{"formula": "BeMgZn₂Te₄", "sg": "P4̄2m", "xc": "DFT (PBEsol)", "static dielectric constant κ": 10.1}
{"formula": "Sc₂HfRu₂", "sg": "P3̄m1", "xc": "HSE06 hybrid DFT", "elastic tensor component C33 [GPa]": 130.6, "elastic tensor component C44 [GPa]": 55.56, "Poisson's ratio (Voigt–Reuss–Hill average)": 0.369, "longitudinal wave speed cL in a polycrystal [km s⁻¹]": 4.581, "transverse elastic wave velocity in the polycrystal [km s⁻¹]": 2.085, "Debye temperature (elastic) [K]": 260.4}
{"formula": "LiHfIrGe", "sg": "F-43m", "xc": "HSE06 hybrid DFT", "computed direct band gap [eV]": 2.265}
{"formula": "rocksalt germanium monoselenide", "observed": "GeSe (Pnma): volume 22.91 Å³/atom (diffraction)", "xc": "SCAN", "atomic volume [Å³ per atom]": 22.0}
{"formula": "Pt₄Pb", "sg": "I4/m", "xc": "PET-MAD-S 1.6 (machine-learned potential)", "compression modulus [GPa]": 170}
{"formula": "NaLiCdTiO₄", "sg": "I4̄", "case": "(001)-plane biaxial strain: -1.5%", "xc": "HSE06 hybrid DFT", "computed band gap [eV]": 4.48}
{"formula": "Ga₃SbAs₂", "sg": "I4̄m2", "xc": "r2SCAN meta-GGA", "remark": "without LO-TO splitting", "highest Γ-point phonon frequency [cm^-1]": 254}
{"formula": "LiCrSe₂", "sg": "R3m", "xc": "HSE06 hybrid DFT", "electron effective mass m* [m0]": 0.57}
{"formula": "HfTi₂Fe₃Al₆", "sg": "Imm2", "xc": "PET-OMat-S (machine-learned potential)", "remark": "without LO-TO splitting", "highest Γ-point phonon frequency [cm^-1]": 411}
{"formula": "ordered Mg₀.₅Zn₀.₅Se", "sg": "P4̄m2", "case": "pressure: 1 GPa", "xc": "r2SCAN meta-GGA", "unit-cell parameter a [Å]": 4.071, "lattice parameter c [Å]": 5.797, "mass per unit volume [g/cm³]": 4.279, "mean NN distance [Å]": 2.479, "d_min(Zn–first shell) [Å]": 2.459, "longest center-to-vertex distance in the Zn coordination polyhedron [Å]": 2.459}
{"formula": "MgTi4AlC2", "sg": "P-6m2", "xc": "DFT (PBEsol)", "compression modulus [GPa]": 120}
{"formula": "Sc₃Tl₂InSe₆", "sg": "C2/m", "xc": "MS0", "atomic volume [Å³ per atom]": 26.3}
{"formula": "cubic BaFeO3", "sg": "Pm-3m", "case": "at 1.5 GPa", "xc": "r2SCAN+SOC", "electronic density of states near the Fermi level (within about 0.2 eV) [states/eV per atom]": 0.139, "highest spin moment of any atom [Bohr magnetons]": 3.432, "maximum absolute local orbital moment [Bohr magnetons]": 0.015}
{"formula": "PbCd₂SeTe₂", "sg": "Cm", "case": "[010] axis strained uniaxially by +1.5%", "xc": "DFT (PBEsol)", "atomic volume [Å³ per atom]": 35.4}
{"formula": "LiSe", "sg": "Immm", "xc": "DFT (PBEsol)", "electronic density of states near the Fermi level (within about 0.2 eV) [states/eV per atom]": 0.268, "⟨vF⟩ [10⁵ m/s]": 8.567}
{"formula": "Sn₂Si₃Se₆", "sg": "C2", "xc": "WC", "computed band gap [eV]": 0.00}